{"compound": "t-tellurium", "system": "+2% biaxial strain in the (0001) plane, other dimensions held", "method": "PET-OMat-S (machine-learned potential)", "remark": "without LO-TO splitting", "highest phonon wavenumber at q = 0 (without LO–TO splitting) [cm^-1]": 132, "measured": "unstrained Te (P3121): highest zone-centre phonon = 141.2 cm⁻¹ (powder, Raman)"}
{"compound": "ZrFe₂CaO₆", "space_group": "R32, no. 155", "method": "MACE-MPA-0 (machine-learned potential)", "remark": "without LO-TO splitting", "highest phonon wavenumber at q = 0 (without LO–TO splitting) [cm^-1]": 542}
{"compound": "NbTaN₂", "space_group": "P6̄m2, no. 187", "method": "PET-MAD-S 1.6 (machine-learned potential)", "remark": "without LO-TO splitting", "highest phonon wavenumber at q = 0 (without LO–TO splitting) [cm^-1]": 670}
{"compound": "GaSc₂Y₃N₆", "space_group": "P3m1, no. 156", "method": "PET-OMat-S (machine-learned potential)", "remark": "without LO-TO splitting", "highest phonon wavenumber at q = 0 (without LO–TO splitting) [cm^-1]": 595}
{"compound": "Cs₂SnCl₆ (cesium tin(IV) chloride)", "space_group": "Fm3̄m, no. 225", "system": "at 1 GPa", "method": "CHGNet 0.3.0 (machine-learned potential)", "remark": "without LO-TO splitting", "highest phonon wavenumber at q = 0 (without LO–TO splitting) [cm^-1]": 292, "measured": "Cs2SnCl6 (vacancy-ordered double perovskite, Fm-3m) at ambient pressure: highest zone-centre phonon = 308 cm⁻¹ (powder, Raman spectroscopy)"}
{"compound": "orthorhombic dicalcium silicide", "method": "DFT (r2SCAN)", "remark": "without LO-TO splitting", "highest phonon wavenumber at q = 0 (without LO–TO splitting) [cm^-1]": 270}
{"compound": "α-sodium metaaluminate", "space_group": "R3̄m, no. 166", "system": "+1% uniaxial strain along [1-100], other dimensions held", "method": "DFT (PBE)", "remark": "without LO-TO splitting", "highest phonon wavenumber at q = 0 (without LO–TO splitting) [cm^-1]": 645}
{"compound": "In2GaAs3", "space_group": "Imm2", "system": "on the lattice of In2GaP3", "method": "PET-MAD-S 1.6 (machine-learned potential)", "remark": "without LO-TO splitting", "highest phonon wavenumber at q = 0 (without LO–TO splitting) [cm^-1]": 287}
{"compound": "Cu₃Mg₃P₄", "space_group": "P4̄3m, no. 215", "method": "PET-OMAD-S (machine-learned potential)", "remark": "without LO-TO splitting", "highest phonon wavenumber at q = 0 (without LO–TO splitting) [cm^-1]": 358}
{"compound": "Zn₆HgPbS₈", "space_group": "P3m1, no. 156", "method": "PET-MAD-S 1.6 (machine-learned potential)", "remark": "without LO-TO splitting", "highest phonon wavenumber at q = 0 (without LO–TO splitting) [cm^-1]": 339}
{"compound": "GaYSc₂N₄", "space_group": "Pmmm, no. 47", "system": "on the lattice of Sc2InGaN4", "method": "DFT (r2SCAN)", "remark": "without LO-TO splitting", "highest phonon wavenumber at q = 0 (without LO–TO splitting) [cm^-1]": 640}
{"compound": "GeHfO₄", "space_group": "Cmmm, no. 65", "method": "MACE-MPA-0 (machine-learned potential)", "remark": "without LO-TO splitting", "highest phonon wavenumber at q = 0 (without LO–TO splitting) [cm^-1]": 763}
{"compound": "L10 AgAu", "method": "DFT (PBE)", "remark": "without LO-TO splitting", "highest phonon wavenumber at q = 0 (without LO–TO splitting) [cm^-1]": 146}
{"compound": "wurtzite GaAs", "space_group": "P63mc", "system": "at 0.5 GPa", "method": "GFN1-xTB (tight binding)", "remark": "without LO-TO splitting", "highest phonon wavenumber at q = 0 (without LO–TO splitting) [cm^-1]": 220, "measured": "GaAs (P63mc): highest zone-centre phonon = 267 cm⁻¹ (nanostructure, Raman scattering at room temperature)"}
{"compound": "HfZrO₄", "space_group": "P4̄m2, no. 115", "system": "at 6 GPa", "method": "PET-OMAD-S (machine-learned potential)", "remark": "without LO-TO splitting", "highest phonon wavenumber at q = 0 (without LO–TO splitting) [cm^-1]": 668}
{"compound": "Ti3CoPd2Ge3", "space_group": "Amm2", "method": "MACE-MPA-0 (machine-learned potential)", "remark": "without LO-TO splitting", "highest phonon wavenumber at q = 0 (without LO–TO splitting) [cm^-1]": 264}
{"compound": "Ni₄ZrSrP₄", "space_group": "C2/m, no. 12", "method": "SevenNet-l3i5 (machine-learned potential)", "remark": "without LO-TO splitting", "highest phonon wavenumber at q = 0 (without LO–TO splitting) [cm^-1]": 412}
{"compound": "HfZrSe4", "system": "sheet", "method": "DFT (PBE)", "remark": "without LO-TO splitting", "highest phonon wavenumber at q = 0 (without LO–TO splitting) [cm^-1]": 245}
{"compound": "matlockite-type CaFCl", "method": "DFT (PBE)", "remark": "without LO-TO splitting", "highest phonon wavenumber at q = 0 (without LO–TO splitting) [cm^-1]": 334}
{"compound": "W₃Ta₃N₄", "space_group": "P4mm, no. 99", "method": "DFT (PBEsol)", "remark": "without LO-TO splitting", "highest phonon wavenumber at q = 0 (without LO–TO splitting) [cm^-1]": 609}
{"compound": "AlBaSi", "space_group": "P6̄m2, no. 187", "system": "-1% biaxial strain in the (0001) plane", "method": "AM05", "remark": "without LO-TO splitting", "highest phonon wavenumber at q = 0 (without LO–TO splitting) [cm^-1]": 439}
{"compound": "CsCl-type cesium auride", "space_group": "Pm3̄m, no. 221", "method": "DFT (LDA)", "remark": "without LO-TO splitting", "highest phonon wavenumber at q = 0 (without LO–TO splitting) [cm^-1]": 68}
{"compound": "ZrHf", "space_group": "P6̄m2, no. 187", "system": "-3% biaxial strain in the (0001) plane", "method": "DFT (r2SCAN)", "remark": "without LO-TO splitting", "highest phonon wavenumber at q = 0 (without LO–TO splitting) [cm^-1]": 130}
{"compound": "TaNaN₂", "space_group": "R3̄m, no. 166", "method": "DFT (PBEsol)", "remark": "without LO-TO splitting", "highest phonon wavenumber at q = 0 (without LO–TO splitting) [cm^-1]": 664}
{"compound": "Zn₈CdMgO₁₀", "space_group": "P3m1, no. 156", "method": "DFT (PBEsol)", "remark": "without LO-TO splitting", "highest phonon wavenumber at q = 0 (without LO–TO splitting) [cm^-1]": 612}
{"compound": "In4BN3As2", "space_group": "R3m", "method": "PET-MAD-S 1.6 (machine-learned potential)", "remark": "without LO-TO splitting", "highest phonon wavenumber at q = 0 (without LO–TO splitting) [cm^-1]": 1268}
{"compound": "SnAl₃", "space_group": "C2/m, no. 12", "method": "PET-OMAD-S (machine-learned potential)", "remark": "without LO-TO splitting", "highest phonon wavenumber at q = 0 (without LO–TO splitting) [cm^-1]": 302}
{"compound": "InScN₂", "space_group": "R3̄m, no. 166", "system": "+3.6% biaxial strain in the (0001) plane, other dimensions held", "method": "DFT (PBEsol)", "remark": "without LO-TO splitting", "highest phonon wavenumber at q = 0 (without LO–TO splitting) [cm^-1]": 525}
{"compound": "15R-SiC", "space_group": "R3m", "system": "+1% biaxial strain in the (0001) plane", "method": "DFT (r2SCAN)", "remark": "without LO-TO splitting", "highest phonon wavenumber at q = 0 (without LO–TO splitting) [cm^-1]": 936, "measured": "unstrained SiC (15R, R3m): highest zone-centre phonon = 965 cm⁻¹ (Raman)"}
{"compound": "PdPtGeSi", "space_group": "Pmc2₁, no. 26", "method": "SevenNet-0 (machine-learned potential)", "remark": "without LO-TO splitting", "highest phonon wavenumber at q = 0 (without LO–TO splitting) [cm^-1]": 326}
{"compound": "Mo₃W₃Ta", "space_group": "Cm, no. 8", "method": "EAM (force field)", "remark": "without LO-TO splitting", "highest phonon wavenumber at q = 0 (without LO–TO splitting) [cm^-1]": 253}
{"compound": "TiAl (titanium aluminide)", "space_group": "P6̄m2, no. 187", "system": "-1.6% biaxial strain in the (11-20) plane", "method": "DFT (PBE)", "remark": "without LO-TO splitting", "highest phonon wavenumber at q = 0 (without LO–TO splitting) [cm^-1]": 350}